Calculated properties

[HSE06+D3] Th3N4 (thorium(IV) nitride) [R-3m]: cell volume per atom = 16.3 A^3/atom; vs experiment: volume 16.94 Å³/atom (diffraction)
[DFT (r2SCAN)] PbBiO2Br (lead bismuth oxybromide) [I4mm]: shear modulus of elasticity = 27 GPa, Young's modulus = 68 GPa
[DFT (r2SCAN)] Ho4BS3 [R-3m], (01-18) slab: WF = 2.83 eV
[optB86b-vdW] GeSb4S4 [P-3m1]: density = 5.11 g/cm^3, energy above the lowest-energy combination of other phases = 57 meV per atom, total density of states (TDOS) at E_F = 0.05 per eV per atom
[r2SCAN+rVV10] MgNaBO3 [C2/m]: formation energy = -2.67 eV per atom
[DFT (r2SCAN)] Cd4ZnO5 [R-3m], carriers: electrons, per-atom: 0.1: r2SCAN superconducting T_c for n-type doping of 0.1 electrons/atom = 0.5 K, superconducting critical temperature T_c at an electron doping of 0.1 per atom (anisotropic theory, r2SCAN) = 0.5 K, r2SCAN electron-phonon coupling constant λ at a doping of 0.1 electrons per atom = 0.35, α²F-weighted log-average phonon energy from r2SCAN with 0.1 excess electrons per atom = 30.4 meV
[r2SCAN+rVV10] CsNdMnS3 (cesium neodymium manganese sulfide) [Cmcm] (remark: 4f moments left out): site magnetic moment (max.) = 4.02 μB, μ_0M = 0.00 T, min(E_non-FM) − E_FM = -70 meV per magnetic atom
[strained cells' levels (r2SCAN, without spin-orbit coupling)] Mg4GeSi [R-3m], temperature: 300, bands: hse06, carriers: electrons, doping: 19: electron deformation potential = 3.2 eV
[DFT (r2SCAN)] HfNbB4 (hafnium niobium boride) [Immm]: net magnetic moment μ = 0.00 μB per atom
[DFT (r2SCAN)] intermetallic Zr4Co2In4Sn [P2/m]: cell volume per atom = 20.3 A^3/atom
[AMSET without the carriers' screening of phonons (r2SCAN's bands fitted to HSE06's, with spin-orbit coupling)] K2HgSnSe4 (potassium mercury tin selenide) [I-42m]: n-type carrier mobility at 900 K computed with AMSET = 10 cm²/Vs, maximum n-type power factor at 900 K (AMSET) = 9.7 μW/(cm K²), Seebeck coefficient calculated with AMSET at 900 K and an electron concentration of 10¹⁹ cm⁻³ = -439 μV/K, peak n-type ZT at 900 K with an assumed lattice thermal conductivity = 0.64, electron mobility μ_e at 900 K along the second-highest-mobility axis (AMSET) = 6 cm²/Vs, Fröhlich scattering rate for electrons in the pristine material at 900 K = 372.4 per ps
[DFT (PBEsol)] Pr3RuGe2 (praseodymium ruthenium germanide) [Pnma]: shear modulus of elasticity = 28 GPa, Young's modulus = 75 GPa